r²SCAN run on Ir2Mo3O12 (space group R-3c, no. 167) finished: density = 4.85 g/cm³, energy above competing phases = 51 meV/atom, cohesive energy = 5.50 eV/atom
r²SCAN run on cubic KNbO3 (110) finished: surface energy = 1.1 J/m²
r²SCAN run on AlF3 (space group R-3), face: (0 0 1) finished: share of the equilibrium shape on {001} = 12 %
r2SCAN+rVV10 run on CaCd3Sb4O14 (space group R-3m) finished: bulk modulus = 179 GPa
r²SCAN run on C3MoTa2 (space group P63/mmc, no. 194) finished: shear modulus = 202 GPa, Young's modulus = 507 GPa
r2SCAN+rVV10 run on Cd6STe5 (11-22) (space group P3m1, no. 156) finished: surface energy = 0.5 J/m²
r²SCAN run on LiMgNb6O11Sc (100) (space group P21/m, no. 11) finished: adsorption energy of whole CH4 in r2SCAN = -0.40 eV
r2SCAN+rVV10 run on Bi2NiO4 (space group P21/c, no. 14) finished: mean surface energy of the equilibrium shape = 0.70 J/m², share of the equilibrium shape on its main form of face = 57 %, flatness of the equilibrium shape = 1, elongation of the equilibrium shape = 1.32, sphericity of the equilibrium shape = 0.89, formation energy of a 5 nm particle = -1.181 eV per atom
r²SCAN run on TiSi2-type Ge2Ti (100) finished: surface energy = 1.3 J/m²
r²SCAN run on NaSc2Ti4Nb4N11 (space group P-3m1) finished: net moment = 0.0 μB per atom
GGA-PBEsol run on Ru2SnZn (space group Fm-3m, no. 225) finished: net moment = 0.0 μB per atom
r2SCAN+rVV10 run on Cu2Ge2Se3 (space group I213, no. 199) finished: computed band gap = 0.7 eV
r²SCAN run on Co12N3Zn4 (space group Im-3m, no. 229), Cu in dilute solid solution finished: heat of solution of Cu = 0.14 eV, heat of solution of Cu at saturation = 0.28 eV, change of volume by one atom of Cu = 0.0 Å³, excess of the heat at saturation over that from the element = 0.14 eV
r2SCAN+U run on Ba2Fe2GeO7 (space group Cc) finished: density = 4.90 g/cm³, energy above competing phases = 19 meV/atom
HSE run on CuGa2LiO4 (space group P21, no. 4) finished: volume = 11 Å³ per atom
r²SCAN run on B14O (space group R3m, no. 160) finished: shear modulus = 130 GPa, Young's modulus = 315 GPa
r²SCAN run on Cs2Li2O4Si (011) (space group P-1, no. 2) finished: surface energy = 0.3 J/m²
r²SCAN run on As2NiTa (space group Pnma, no. 62) finished: density = 10.53 g/cm³, energy above competing phases = 20 meV/atom, cohesive energy = 5.04 eV/atom, states at Fermi level = 0.33 per eV per atom
HSE run on cassiterite (O2Sn) finished: computed least direct gap = 2.82 eV [experiment: band gap 3.6 eV (300 K, optical)]
r²SCAN run on AgCs3La4Te8 (space group R3m, no. 160) finished: density = 4.92 g/cm³, energy above competing phases = 24 meV/atom, cohesive energy = 4.04 eV/atom
r2SCAN+rVV10 run on BeI3In (space group Pmma, no. 51) finished: volume = 34 Å³ per atom
r2SCAN+rVV10 run on Cu3TaTe4 (space group P-43m, no. 215) finished: computed least direct gap = 1.75 eV
r²SCAN run on Sr2TiGeO6 (space group Fm-3m), elements: Ge and Ti finished: energy of the cheapest swap of Ge and Ti = 0.49 eV
GGA-PBEsol run on ordered In0.25Ga0.75Te (space group I422, no. 97) finished: bulk modulus = 30 GPa
r²SCAN run on Al2P4SiZn (space group I-42m, no. 121) finished: volume = 20 Å³ per atom
r²SCAN run on Be3MgS4 (space group P63mc, no. 186) finished: mean electron mass = 0.48 electron masses
r2SCAN+rVV10 run on SiAs2Te4 (space group P42/m) finished: computed band gap = 0.8 eV
r²SCAN run on Mn3Ir5 (space group Cmmm) finished: density = 16.97 g/cm³, energy above competing phases = 36 meV/atom, cohesive energy = 5.97 eV/atom, states at Fermi level = 0.77 per eV per atom
HSE run on N32Si21Ti3 (space group P-6, no. 174) finished: net moment = 0.0 μB per atom
r2SCAN+U run on Ge7O32PdV8 (space group Fmm2, no. 42) finished: shear modulus = 137 GPa, Young's modulus = 348 GPa
r²SCAN run on Cs2Ir5O10 (space group Amm2, no. 38) finished: volume = 17 Å³ per atom
r²SCAN run on B35CuHf18 (space group P-6m2, no. 187), ISPIN = 1 finished: volume = 10 Å³ per atom